Computed values

Calculations on Fe₄Zn₃O₆F₆ [I4̄2m, tetragonal] with PBE+U yield a net moment of 0.0 μB per atom.
Calculations on Cd₃Pb₃S₂Se₄ [P4mm, tetragonal] ((110) in-plane biaxial strain of -1.6%) with r²SCAN yield a volume of 25 Å³ per atom.
Calculations on Sn3Ge6Si [R3m] (+1% biaxial strain in the (0001) plane) with GGA-PBEsol yield a density of states within about 0.2 eV of the Fermi level of 0.055 states/eV per atom, an energy relative to the unstrained cell of 1.923 meV/atom and a mean in-plane stress, positive in tension of 1.298 GPa.
Calculations on Ga2Al2Sb3P [P3m1] (-1.5% biaxial strain in the (0001) plane) with PBE+D3(BJ) (remark: doubtful: it includes the strain energy of another functional's geometry) yield an energy relative to the unstrained cell of 8.201 meV/atom.
With SevenNet-0 (machine-learned potential), we obtain for Cr₂AlCuSe₆ [R3, rhombohedral] a volume of 21 Å³ per atom.
Calculations on TiMo3C4 [P3m1] with PET-OMat-S (machine-learned potential) yield a lowest optical phonon at the zone centre (negative if imaginary) of 103.4 cm⁻¹.
Calculations on AlLi [P-6m2] with PET-MAD-S 1.6 (machine-learned potential) yield an energy of formation of -0.1 eV per atom. In experiments on AlLi (Fd-3m), the formation enthalpy is -13 kcal/mol (298 K).
With GGA-PBEsol, we obtain for Pt8GeSi7 [Pm] (-1.5% biaxial strain in the (010) plane) a density of states within about 0.4 eV of the Fermi level of 0.240 states/eV per atom, an energy relative to the unstrained cell of 4.728 meV/atom and a mean in-plane stress, positive in tension of -3.151 GPa.
Calculations on Cr₂Mg₄O₇ [Cmce, orthorhombic] with PBE+U yield a largest spin moment on one atom of 2.890 μB.
With r²SCAN, we obtain for VTiP₂ [Imm2, orthorhombic] ((010) in-plane biaxial strain of +0.8%) a net moment of 0.2 μB per atom.
Calculations on Ta2O5 [Pmm2] (+1.5% shear strain between [100] and [001]) with GGA-PBEsol yield an energy relative to the unstrained cell of 0.629 meV/atom and a shear stress of 1.084 GPa.
With PET-OMat-S (machine-learned potential), we obtain for WMoN₂ [P6̄m2, hexagonal] ((0001) in-plane biaxial strain of -1%) an energy relative to the unstrained cell of 3.701 meV/atom and a mean in-plane stress, positive in tension of -5.945 GPa.
Calculations on NbLiSe₃ [R3̄c, rhombohedral] (P = 4 GPa) with r²SCAN yield a density of states within about 0.2 eV of the Fermi level of 0.129 states/eV per atom.
With LDA, we obtain for ReV₃ [P4/mmm, tetragonal] (in the Mo₃Re lattice) a density of states within about 0.2 eV of the Fermi level of 1.327 states/eV per atom and a mean Fermi velocity of 3.257 10⁵ m/s.
Calculations on W₂VNb [P2/m, monoclinic] (ε_[010] = +2.4%, uniaxial) with GGA-PBE yield a volume of 16 Å³ per atom.
Calculations on VTaTiSi₆ [P2, monoclinic] (ε_[010] = +1%, uniaxial) with r²SCAN yield a volume of 14 Å³ per atom.
With BLYP, we obtain for TiZrAs₂ [P3m1, trigonal] (32% unlike-species pairs, P3m1 ordering) a density of states within about 0.4 eV of the Fermi level of 0.557 states/eV per atom and an energy relative to the P-6m2 order with 27% unlike pairs of -0.150 meV/atom.
Calculations on InGeSbTe4 [I-4m2] with PET-OMat-S (machine-learned potential) yield a lowest optical phonon at the zone centre (negative if imaginary) of -79.95 cm⁻¹.
With PBE+U, we obtain for Pb₃Fe₂O₈ [C2, monoclinic] an energy of formation of -1.3 eV per atom.
Calculations on ZrTiS₄ [P3m1, trigonal] (ε_[112̄0] = +1.5%, uniaxial) with GW (G0W0@PBE) yield a calculated band gap of 1.0 eV.
Calculations on beta-Ag₂Te ((010) plane strained biaxially by +1.6%, remaining dimensions unchanged) with SCAN (remark: doubtful) yield a density of states within about 0.4 eV of the Fermi level of 0.058 states/eV per atom.
Calculations on Ga₂S₂Se [P3̄m1, trigonal] (P = 1 GPa) with PBE+D3(BJ) yield a lattice constant a of 3.671 Å, a lattice constant c of 9.461 Å, a density of 4.248 g/cm³, a mean distance to the nearest neighbour of 2.326 Å and a change in volume of -2.548 %.
Calculations on InBNP [P3m1, trigonal] with HSE06 yield a calculated smallest direct gap of 0.720 eV.
Calculations on NiCl₂ [P3̄m1, trigonal] (P = 3 GPa) with rev-vdW-DF2 yield a volume of 18 Å³ per atom. Experimentally, NiCl2 (R-3m) at ambient pressure has a volume of 20.31 Å³/atom (diffraction).
With rev-vdW-DF2, we obtain for a two-dimensional (2D) nanosheet of GeSb₂Se₄ (remark: doubtful) an ionization potential of 5.8 eV.
Calculations on Al₂ScLa₃O₉ [Cmmm, orthorhombic] with MACE-MPA-0 (machine-learned potential) (remark: without LO-TO splitting) yield a top optical phonon of 739 cm⁻¹.
Calculations on TiS2 [P-3m1] with LDA yield a density of states within about 0.2 eV of the Fermi level of 0.211 states/eV per atom and a mean Fermi velocity of 3.772 10⁵ m/s.
Calculations on Mn₂SeTe [P6̄m2, hexagonal] with PET-OMat-S (machine-learned potential) yield a bulk modulus of 31 GPa.
With AM05, we obtain for Al3In2N5 [R-3m] (on the lattice of Sc3In2N5) a calculated band gap of 0.7 eV.
Calculations on NaMoS3 [Pm-3m] (at 1.5 GPa) with MACE-MPA-0 (machine-learned potential) yield a volume of 21 Å³ per atom.
Calculations on GeSiO4 [Cmmm] (+0.5% uniaxial strain along [100]) with vdW-DF-C09 yield a volume of 9 Å³ per atom.
Calculations on a two-dimensional (2D) nanosheet of NbTaPdS₆ (+2% equibiaxial in-plane strain) with GGA-PBE yield a density of states within about 0.2 eV of the Fermi level of 0.150 states/eV per atom.